First-principles data

[EAM (force field)] Co2Ag (I4/mmm), -2.4% biaxial strain in the (001) plane: atomic volume = 13.2 Å³/atom
[PBE+U] Eu1 Pr2 Se4 (I-42d): atomic volume = 26.7 Å³/atom
[PBE+U] Sr3RuMn2O9 (P63/mmc): atomic volume = 12.5 Å³/atom
[DFT-LDA] F3 Hg1 Ni1 (Pm-3m), spins ferromagnetic: atomic volume = 12.0 Å³/atom
[DFT-LDA] N4 Ti3 Zr1 (Cmmm): atomic volume = 9.7 Å³/atom
[DFT (PBE)] K1 La1 O6 Ti2 (Amm2): atomic volume = 12.3 Å³/atom
[GFN1-xTB (tight binding)] rock-salt TiN (Fm-3m): atomic volume = 9.2 Å³/atom; vs lab value: volume = 9.51 Å³/atom (diffraction)
[PET-MAD-S 1.6 (machine-learned potential)] Hg1 Te2 Zn1 (P-4m2): atomic volume = 31.8 Å³/atom
[DFT (PBEsol)] Na2SnCPO7 (P21/m): atomic volume = 13.8 Å³/atom
[DFT (PBEsol)] R-phase BiFeO3, +3.6% biaxial strain in the (0001) plane: atomic volume = 12.7 Å³/atom; vs lab value: unstrained BiFeO3 (R3c): volume = 12.47 Å³/atom (295 K, diffraction)
[PET-OMat-S (machine-learned potential)] F4 Fe1 Mg1 (Cmmm), -0.75% uniaxial strain along [001]: atomic volume = 12.0 Å³/atom
[PET-MAD-S 1.6 (machine-learned potential)] beta-quartz SiO2, +2% biaxial strain in the (0001) plane: atomic volume = 13.9 Å³/atom; vs lab value: unstrained SiO2 (P6222): volume = 13.23 Å³/atom (diffraction)
[LAK] Al1 Ga2 In1 Sb4 (R3m), +2% biaxial strain in the (11-20) plane: atomic volume = 33.4 Å³/atom
[PBE+D3(BJ)] ZrSSe (R3m): atomic volume = 23.1 Å³/atom
[DFT (PBE)] Hf1 O4 Si1 (R-3m): atomic volume = 23.3 Å³/atom; vs lab value: Hf1 O4 Si1 (I41/amd): volume = 10.73 Å³/atom (diffraction)
[MACE-MPA-0 (machine-learned potential)] Cd3 O4 Zn1 (C2/m): atomic volume = 12.7 Å³/atom